Calculated properties

Cu2GaAlTe4 [I-4], 600 K
functional: r2SCAN+rVV10
lattice thermal conductivity (a): 5.3 W/(m K)
lattice thermal conductivity (b): 5.3 W/(m K)
lattice thermal conductivity (c): 5.2 W/(m K)

NaAuO2 [Cmcm]
functional: r2SCAN
highest polar longitudinal frequency: 690 cm-1

Bi2SnSe4 [R-3m]
functional: r2SCAN+rVV10
vibrational free energy (50 K): 17 meV/atom
vibrational free energy (100 K): 9 meV/atom
vibrational free energy (200 K): -21 meV/atom
vibrational free energy (298 K): -64 meV/atom
vibrational free energy (600 K): -238 meV/atom
vibrational free energy (1000 K): -529 meV/atom

LaAgO2 [P6_3/mmc]
functional: r2SCAN
remark: without LO-TO splitting
top optical phonon: 621 cm⁻¹

Li2Ca2Si2O7 [P6_122]
functional: r2SCAN
mean on site force constant (Li): 81 N/m
mean on site force constant (Ca): 137 N/m
mean on site force constant (Si): 745 N/m
mean on site force constant (O): 288 N/m

BaPt3Cu2 [P6/mmm]
functional: r2SCAN
resistivity at 300 K: 19 μΩ cm

CePO4 [P6_222], 300 K
functional: r2SCAN+U
lattice thermal conductivity (a): 3.4 W/(m K)
lattice thermal conductivity (b): 3.4 W/(m K)
lattice thermal conductivity (c): 5.6 W/(m K)
measured: CePO4 (P21/c): thermal conductivity = 3.14 W/(m K) (polycrystal, 298 K, from thermal diffusivity); CePO4 (monazite, P21/c): thermal conductivity = 3.08 W/(m K) (298 K)

Cu6GeNbS8 [P6_3mc], 600 K
functional: r2SCAN
frequency below which heat is carried (50%): 33 cm-1
frequency below which heat is carried (90%): 52 cm-1

Ga2SeS2 [I4_1md]
functional: r2SCAN+rVV10
calculated least direct gap: 2.91 eV

Heusler Fe2VAl
functional: r2SCAN
mean phonon frequency: 290 cm-1
Debye temperature of the mean phonon frequency: 557 K
widest phonon gap: 42 cm-1
zero point energy: 54.0 meV/atom
isochoric specific heat at 298 K: 0.445 J/(g K)

Ga2TiO5 [P21]
functional: r2SCAN
remark: signs depend on the cell's orientation
Pockels coefficient (r22): -1.35 pm/V
Pockels coefficient (r43): -1.03 pm/V
Pockels coefficient (r52): -0.97 pm/V
Pockels coefficient (r61): -0.94 pm/V
Pockels coefficient (r41): 0.31 pm/V
Pockels coefficient (r12): -0.20 pm/V

Nd2HfS5 [Pnma]
functional: r2SCAN
isochoric specific heat at 298 K: 0.292 J/(g K)